First-principles data

formula  symmetry  case  lab value  method  remark  maximum zone-center phonon frequency (no LO-TO splitting) [1/cm]
rhombohedral AlBAs₂  #160  keeping the GaBAs₂ lattice  -  r2SCAN meta-GGA  without LO-TO splitting  648
cubic silver oxide  #224  -  highest zone-centre phonon 540 cm⁻¹ (powder, 300 K, far-infrared absorption)  PET-MAD-S 1.6 (machine-learned potential)  without LO-TO splitting  542
rhombohedral cadmium zinc tin oxide CdZnSn₂O₆  #146  -  -  MACE-MPA-0 (machine-learned potential)  without LO-TO splitting  585
corundum-type In2O3  R-3c  -  highest zone-centre phonon 590.3 cm⁻¹ (powder, room-temperature Raman scattering)  PW91  without LO-TO splitting  569
PbFCl-type SrFCl  -  -  -  DFT (PBEsol)  without LO-TO splitting  309
cubic indium nitride (InN)  #216  -1.5% uniaxial strain parallel to [110]  InN (F-43m): highest zone-centre phonon 457 cm⁻¹ (film, Raman scattering)  GFN1-xTB (tight binding)  without LO-TO splitting  428
rhombohedral silicon carbide (SiC)  #166  +1.6% uniaxial strain parallel to [112̄0]  unstrained SiC (3-layer polytype, F-43m): highest zone-centre phonon 795 cm⁻¹ (Raman)  SevenNet-l3i5 (machine-learned potential)  without LO-TO splitting  862
zinc-blende GaP  F-43m  +1.2% biaxial strain in the (001) plane  unstrained GaP (F-43m): highest zone-centre phonon 364.8 cm⁻¹ (far-infrared ellipsometry)  DFT (PBE)  without LO-TO splitting  338
NiSi  Pmmn  -4.5% uniaxial strain along [001]  NiSi (Pnma): highest zone-centre phonon 398 cm⁻¹ (film, Raman scattering at room temperature)  r2SCAN meta-GGA  without LO-TO splitting  503
Ga4Se3S  Pm  -  Ga4Se3S (alloy, P-6m2): highest zone-centre phonon 324.9 cm⁻¹ (300 K, Raman scattering)  PBE+D3(BJ)  without LO-TO splitting  320
defect chalcopyrite CdAl2Te4  I-4  -  -  DFT-LDA  without LO-TO splitting  333
trigonal indium aluminum antimonide InAlSb₂  #156  +1.5% [112̄0] uniaxial strain, lateral dimensions fixed  -  r2SCAN meta-GGA  without LO-TO splitting  306
WS2  -  sheet  -  rSCAN  without LO-TO splitting  440
tetragonal barium zirconium hafnium oxide Ba₂ZrHfO₆  #123  -  -  DFT (PBE)  without LO-TO splitting  750
TlBiSe2  R-3m  -  -  r2SCAN meta-GGA  without LO-TO splitting  148
monoclinic barium selenite (BaSeO₃)  #11  -  -  DFT (PBEsol)  without LO-TO splitting  781